Calculated properties

Within r2SCAN+rVV10, Ba3SnTe4 [P4/mmm] (remark: has imaginary modes; without LO-TO splitting) is found to have a highest zone-center phonon of 135 cm-1.
KAuSe2 [P4/mbm] was studied in r2SCAN+rVV10 (remark: without LO-TO splitting), where its highest zone-center phonon equals 227 cm-1. In experiments on it, the highest zone-centre phonon is 231 cm⁻¹ (far-infrared absorption).
BaLaF5 [P4/mmm] was studied in r²SCAN (remark: without LO-TO splitting), where its highest zone-center phonon equals 396 cm-1.
CuSb3(PO4)6 [R3] was studied in r²SCAN (remark: without LO-TO splitting), where its highest zone-center phonon equals 1248 cm-1.
Within r²SCAN, La4VOSe6 [P63mc] (remark: without LO-TO splitting) is found to have a highest zone-center phonon of 342 cm-1.
Mn2Si(P2O7)2 [C2/c] was studied in r2SCAN+U (remark: without LO-TO splitting), where its highest zone-center phonon equals 1262 cm-1.
Within r2SCAN+rVV10, C10H14MnN8O2 [P-1] (remark: without LO-TO splitting) is found to have a highest zone-center phonon of 3158 cm-1.
Within r2SCAN+rVV10, Nb3SeBr7 [P3m1] (remark: without LO-TO splitting) is found to have a highest zone-center phonon of 331 cm-1.
Within r2SCAN+rVV10, epsilon-GaTe [P-6m2] (remark: without LO-TO splitting) is found to have a highest zone-center phonon of 287 cm-1. As measured, GaTe (monoclinic layered, C2/m) has a highest zone-centre phonon of 283 cm⁻¹ (single crystal, 300 K, micro-Raman).
Na6P4O10·4H2O [P-1] was studied in r²SCAN (remark: without LO-TO splitting), where its highest zone-center phonon equals 3584 cm-1.
MoPt2-type VPt2 was studied in r²SCAN (remark: without LO-TO splitting), where its highest zone-center phonon equals 229 cm-1.
Within r²SCAN, ScNbO4 [Cmmm] (remark: has imaginary modes; without LO-TO splitting) is found to have a highest zone-center phonon of 807 cm-1.
Within r²SCAN, BiIrSe [P213] (remark: without LO-TO splitting) is found to have a highest zone-center phonon of 213 cm-1.
Within r2SCAN+rVV10, BaPd2Sb2 [I4/mmm] (remark: has imaginary modes; without LO-TO splitting) is found to have a highest zone-center phonon of 166 cm-1.
L12 Fe3Ge was studied in r²SCAN (remark: without LO-TO splitting), where its highest zone-center phonon equals 300 cm-1.
AgBF4 [Pnma] was studied in r²SCAN (remark: without LO-TO splitting), where its highest zone-center phonon equals 1154 cm-1.
Na2ThF6 [P321] was studied in r²SCAN (remark: without LO-TO splitting), where its highest zone-center phonon equals 459 cm-1.
Within r²SCAN, LaTa7O19 [P-6c2] (remark: without LO-TO splitting) is found to have a highest zone-center phonon of 991 cm-1.
Within r2SCAN+U, CoO [R-3m] (remark: without LO-TO splitting) is found to have a highest zone-center phonon of 371 cm-1. In the lab, CoO (Fm-3m) shows a highest zone-centre phonon of 335.2 cm⁻¹ (295 K, infrared reflectivity).
Within r²SCAN, Ba3Y2TcO9 [P-3m1] (remark: has imaginary modes; without LO-TO splitting) is found to have a highest zone-center phonon of 773 cm-1.
MgBeS2 [I-42d] was studied in r²SCAN (remark: without LO-TO splitting), where its highest zone-center phonon equals 538 cm-1.
Eu2GeSe4 [P21] was studied in PBEsol+U (remark: without LO-TO splitting), where its highest zone-center phonon equals 287 cm-1.
Within r²SCAN, CuMnGaSe3 [Cm] (remark: without LO-TO splitting) is found to have a highest zone-center phonon of 261 cm-1.
Cs2LiScCl6 [R-3m] was studied in r2SCAN+rVV10 (remark: without LO-TO splitting), where its highest zone-center phonon equals 364 cm-1.
Within r2SCAN+U, LiLa2FeO6 [R-3] (remark: without LO-TO splitting) is found to have a highest zone-center phonon of 676 cm-1.
Within r²SCAN, Ag2Ga2Se3S [C2] (remark: without LO-TO splitting) is found to have a highest zone-center phonon of 338 cm-1.
KGd(CO3)2 [C2/c] was studied in r²SCAN (remark: without LO-TO splitting), where its highest zone-center phonon equals 1521 cm-1.
Within r²SCAN, YSiSe3 [P21/c] (remark: has imaginary modes; without LO-TO splitting) is found to have a highest zone-center phonon of 559 cm-1.
LaAuO2 [P63/mmc] was studied in r²SCAN (remark: without LO-TO splitting), where its highest zone-center phonon equals 655 cm-1.
Within r²SCAN, Ba2WN3 [P-1] (remark: without LO-TO splitting) is found to have a highest zone-center phonon of 876 cm-1.
Within r2SCAN+U, TiGeMoO6 [P-31c] (remark: without LO-TO splitting) is found to have a highest zone-center phonon of 761 cm-1.
Cu3VSe2S2 [Cmm2] was studied in r²SCAN (remark: without LO-TO splitting), where its highest zone-center phonon equals 440 cm-1.